{"compound": "gahnite (ZnAl2O4)", "method": "optB86b-vdW", "average volume per atom [Å^3/atom]": 9.6, "measured": "volume = 9.44 Å³/atom (diffraction)"}
{"compound": "Ba3Cr2O8", "space_group": "R-3m", "method": "r2SCAN0", "average volume per atom [Å^3/atom]": 15.5, "measured": "volume = 15.68 Å³/atom (296 K, diffraction)"}
{"compound": "MnP-type PdGe", "space_group": "Pnma", "method": "vdW-DF2", "average volume per atom [Å^3/atom]": 18.8, "measured": "volume = 15.75 Å³/atom (diffraction)"}
{"compound": "CsCl-type CsBr", "space_group": "Pm-3m", "method": "DFT-PBEsol", "average volume per atom [Å^3/atom]": 38.2}
{"compound": "CdTe", "method": "DFT-r2SCAN", "average volume per atom [Å^3/atom]": 35.2, "measured": "volume = 34.01 Å³/atom (diffraction)"}
{"compound": "Na2Ga2GeS6", "space_group": "Fdd2", "method": "PBE+D3", "average volume per atom [Å^3/atom]": 23.0, "measured": "volume = 23.31 Å³/atom (293 K, diffraction)"}
{"compound": "RhSn2", "space_group": "I4/mcm", "method": "PET-OMat (a learned potential that was trained on PBE), at its own relaxed structure and not DFT's", "average volume per atom [Å^3/atom]": 20.2, "measured": "volume = 19.37 Å³/atom (diffraction)"}
{"compound": "CsCl-type LuPd", "space_group": "Pm-3m", "method": "PBE0", "average volume per atom [Å^3/atom]": 20.4, "measured": "volume = 19.91 Å³/atom (diffraction)"}
{"compound": "FeOCl", "space_group": "Pmmn", "method": "BLYP", "remark": "it relaxed far from the starting structure", "average volume per atom [Å^3/atom]": 26.2, "measured": "volume = 16.47 Å³/atom (diffraction)"}
{"compound": "BeI2", "space_group": "I41/acd", "method": "BLYP", "remark": "it relaxed far from the starting structure", "average volume per atom [Å^3/atom]": 44.8, "measured": "volume = 33.01 Å³/atom (diffraction)"}
{"compound": "NaCl-type KH", "method": "SCAN", "average volume per atom [Å^3/atom]": 22.2, "measured": "volume = 23.15 Å³/atom (diffraction)"}
{"compound": "Sr(OH)2", "space_group": "Pnma", "method": "DFT-PBE", "average volume per atom [Å^3/atom]": 12.1}
{"compound": "α-NiS", "method": "vdW-DF2", "average volume per atom [Å^3/atom]": 15.4, "measured": "volume = 13.60 Å³/atom (diffraction)"}
{"compound": "rock-salt RbCl", "space_group": "Fm-3m", "method": "B3LYP", "average volume per atom [Å^3/atom]": 38.2, "measured": "volume = 35.63 Å³/atom (diffraction)"}
{"compound": "CeRh3", "space_group": "Pm-3m", "method": "optB88-vdW", "average volume per atom [Å^3/atom]": 16.8, "measured": "volume = 16.28 Å³/atom (diffraction)"}
{"compound": "Ba2YInSe5", "space_group": "Cmc21", "method": "DFT-r2SCAN", "average volume per atom [Å^3/atom]": 30.6, "measured": "volume = 29.37 Å³/atom (153 K, diffraction)"}
{"compound": "Eu", "space_group": "Im-3m", "method": "AM05", "average volume per atom [Å^3/atom]": 38.9}
{"compound": "B20 RuGe", "method": "AM05", "average volume per atom [Å^3/atom]": 14.0}
{"compound": "MnB4", "space_group": "P21/c", "method": "revPBE+D3", "average volume per atom [Å^3/atom]": 7.0, "measured": "MnB4 (C2/m): volume = 7.33 Å³/atom (diffraction)"}
{"compound": "hercynite (FeAl2O4)", "method": "HSE06+D3", "remark": "D3 may have made this false", "average volume per atom [Å^3/atom]": 9.4, "measured": "volume = 9.69 Å³/atom (diffraction)"}
{"compound": "Zr2Ga", "space_group": "I4/mcm", "method": "r2SCAN-L", "average volume per atom [Å^3/atom]": 20.4, "measured": "volume = 20.39 Å³/atom (diffraction)"}
{"compound": "3R-LaCuO2", "method": "HSE06+D3", "average volume per atom [Å^3/atom]": 17.6, "measured": "volume = 18.10 Å³/atom (diffraction)"}
{"compound": "Hg3Se2Br2", "space_group": "C2/m", "method": "optB88-vdW", "average volume per atom [Å^3/atom]": 29.9, "measured": "volume = 28.79 Å³/atom (diffraction)"}
{"compound": "ferroelectric LiNbO3", "method": "revPBE+D3", "average volume per atom [Å^3/atom]": 10.5, "measured": "volume = 10.62 Å³/atom (300 K, diffraction)"}